Calculations on a (001)-oriented film of MoAs (about 10 Å thick, with Ta for the outermost Mo) with DFT-PBE yield a density of states within about 0.2 eV of the Fermi energy of 0.791 states/eV per atom.

With DFT (LDA), we obtain for the (101) surface plane of tetragonal CoNiSi₄ (space group P4/mmm) (12.3 Å film) a density of states within about 0.2 eV of the Fermi energy of 0.253 states/eV per atom.

With DFT-r2SCAN, we obtain for rhombohedral NiFe (space group R3̄m) a density of states within about 0.2 eV of the Fermi energy of 0.923 states/eV per atom, a Fermi velocity averaged over the Fermi surface of 3.653 10⁵ m/s, a spin polarisation in the vicinity of the Fermi level of -70.28 % and a maximum spin magnetic moment on a single atom of 2.871 μB. Measurements on Fe0.5Ni0.5 (alloy, Fm-3m) find an ordered moment of 2.54 μB (single crystal, for Fe, 300 K, disordered, neutron scattering).

With rev-vdW-DF2, we obtain for a free-standing 2D crystal of monoclinic ZrMoSe₂Te₂ (space group Cm) (2 layers) a density of states within about 0.2 eV of the Fermi energy of 0.486 states/eV per atom.

Calculations on the (110) surface plane of tetragonal CuPt (space group P4/mmm) (9.8 Å film) with DFT (LDA) (remark: doubtful) yield a density of states within about 0.2 eV of the Fermi energy of 0.969 states/eV per atom.

Calculations on the (001) surface of BaSn (space group Cmcm) (9.4 Å film) with DFT-PBEsol yield a density of states within about 0.2 eV of the Fermi energy of 0.948 states/eV per atom.

With DFT-PBEsol, we obtain for tetragonal AgSn₂ (space group I4/mmm) a density of states within about 0.2 eV of the Fermi energy of 0.389 states/eV per atom.

With DFT-PBEsol, we obtain for the (100) surface plane of orthorhombic TiSi (space group Cmmm) (7.2 Å film) a density of states within about 0.2 eV of the Fermi energy of 0.705 states/eV per atom.

Calculations on Au (space group I4/mmm) with DFT-PBE yield a density of states within about 0.2 eV of the Fermi energy of 0.276 states/eV per atom and a Fermi velocity averaged over the Fermi surface of 14.02 10⁵ m/s.

Calculations on the (112̄0) surface plane of rhombohedral Ti₂C (space group R3̄m) (7.7 Å film) with DFT-PBEsol yield a density of states within about 0.2 eV of the Fermi energy of 1.018 states/eV per atom.

With DFT-PBEsol, we obtain for hexagonal close-packed Ni a density of states within about 0.2 eV of the Fermi energy of 1.998 states/eV per atom, a Fermi velocity averaged over the Fermi surface of 1.970 10⁵ m/s, a spin polarisation in the vicinity of the Fermi level of -83.21 % and a maximum spin magnetic moment on a single atom of 0.643 μB. Experimentally, Ni (Fm-3m) has an ordered moment of 0.6 μB (for Ni, reduced to saturation at 0 K).

Calculations on orthorhombic Cu₂GeSe₃ with DFT-PBEsol yield a density of states within about 0.2 eV of the Fermi energy of 0.156 states/eV per atom.

Calculations on the (100) surface plane of orthorhombic MnCoSi (space group Pnma) (8.6 Å film) with DFT-PBE yield a density of states within about 0.2 eV of the Fermi energy of 0.579 states/eV per atom, a spin polarisation in the vicinity of the Fermi level of -2.02 % and a maximum spin magnetic moment on a single atom of 3.361 μB.

With DFT-PBE, we obtain for the (112̄0) surface plane of rhombohedral CdSnP₂ (space group R3m) (6.3 Å film) (remark: doubtful) a density of states within about 0.2 eV of the Fermi energy of 0.178 states/eV per atom.

With DFT-PBEsol, we obtain for the (110) surface of MnZn (space group Pm-3m) (6.2 Å film) a density of states within about 0.2 eV of the Fermi energy of 0.871 states/eV per atom, a spin polarisation in the vicinity of the Fermi level of -55.35 % and a maximum spin magnetic moment on a single atom of 3.373 μB.

With DFT-PBE, we obtain for a (001)-oriented film of Au₃Ag₂ (about 7 Å thick ({110} on the underlying cubic axes), with Zn for the outermost Ag) a density of states within about 0.2 eV of the Fermi energy of 0.426 states/eV per atom.